## LiCoPO4 (I-4)
PET-OMat-S (machine-learned potential) results
volume: 12 A^3/atom
experiment: LiCoPO4 (Pnma): volume = 10.11 Å³/atom (300 K, diffraction)